Lattice constant c, by material and method

### YHg3 (P63/mmc)
| source | value | notes |
|---|---|---|
| r2SCAN | 4.922 Å | calculated |
| experiment | 4.87 Å | diffraction |
| experiment | 4.86 Å | Ni3Sn type |
| experiment | 4.873 Å | Mg3Cd type, hexagonal, powder X-ray diffraction |

### Gd2Mo3O12 (P-421m)
| source | value | notes |
|---|---|---|
| PBEsol | 10.64 Å | calculated |
| experiment | 10.67 Å | HT-form, tetragonal |

### AuSe (P63/mmc)
| source | value | notes |
|---|---|---|
| PBE+D3(BJ) | 5.764 Å | calculated |
| experiment | 5.39 Å | diffraction |

### SrPdF4 (I4/mcm)
| source | value | notes |
|---|---|---|
| PBE | 10.8 Å | calculated |
| r2SCAN | 10.68 Å | calculated |
| experiment | 10.747 Å | KBrF4 type |

### Gd2Cu2In (P4/mbm)
| source | value | notes |
|---|---|---|
| PBEsol | 3.761 Å | calculated |
| experiment | 3.81 Å | polycrystal, powder X-ray diffraction |

### KLaSe2 (R-3m)
| source | value | notes |
|---|---|---|
| PBEsol | 22.59 Å | calculated |
| experiment | 22.784 Å | powder X-ray diffraction |

### CeRhPb (P-62m)
| source | value | notes |
|---|---|---|
| PBEsol | 4.011 Å | calculated |
| experiment | 4.027 Å | - |

### double perovskite Sr2FeMoO6 (I4/mmm)
| source | value | notes |
|---|---|---|
| r2SCAN | 7.89 Å | calculated |
| experiment | 7.9 Å | double perovskite |
| experiment | 7.887 Å | double perovskite, single crystal, 298 K, X-ray diffraction |
| experiment | 7.908 Å | 298 K |

### Ta3PbS6 (P63/mcm)
| source | value | notes |
|---|---|---|
| r2SCAN | 14.95 Å | calculated |
| LDA | 14.67 Å | calculated |
| experiment | 14.84 Å | single crystal, single-crystal XRD of |

### Cs4Au6S5 (P31m)
| source | value | notes |
|---|---|---|
| r2SCAN | 5.366 Å | calculated |
| PBEsol | 5.325 Å | calculated |
| experiment | 5.29 Å | single crystal, single-crystal X-ray diffraction |

### CuAu-type NaBi
| source | value | notes |
|---|---|---|
| PBE | 4.91 Å | calculated |
| PBEsol | 4.844 Å | calculated |
| r2SCAN | 4.838 Å | calculated |
| experiment | 4.8 Å | powder |
| experiment | 4.82 Å | tetragonal |
| experiment | 4.81 Å | NaBi type |

### CaCu5-type SrCu5
| source | value | notes |
|---|---|---|
| r2SCAN | 3.968 Å | calculated |
| PBEsol | 3.957 Å | calculated |
| experiment | 4.058 Å | diffraction |

### LiNbO3-type ZnPbO3
| source | value | notes |
|---|---|---|
| HSE06 | 14.38 Å | calculated |
| PBEsol | 14.33 Å | calculated |
| r2SCAN | 14.35 Å | calculated |
| experiment | 14.332 Å | powder, synchrotron X-ray diffraction |

### La2Fe2O3S2 (I4/mmm)
| source | value | notes |
|---|---|---|
| r2SCAN | 17.99 Å | calculated |
| PBEsol | 17.62 Å | calculated |
| experiment | 17.88 Å | powder, 295 K, combined X-ray and neutron Rietveld refinement |
| experiment | 17.879 Å | anti-Sr2MnO2Mn2Sb2 type, tetragonal, 300 K, powder X-ray diffraction |
| experiment | 17.929 Å | powder XRD |
| experiment | 17.895 Å | body-centred tetragonal layered oxychalcogenide, 300 K, neutron powder diffraction |

### RbTmO2 (R-3m)
| source | value | notes |
|---|---|---|
| PBEsol | 19.2 Å | calculated |
| experiment | 19.4 Å | α-NaFeO2 type |

### Ba2CdB6O12 (R-3)
| source | value | notes |
|---|---|---|
| PBE | 17.85 Å | calculated |
| PBEsol | 17.26 Å | calculated |
| experiment | 17.405 Å | X-ray diffraction |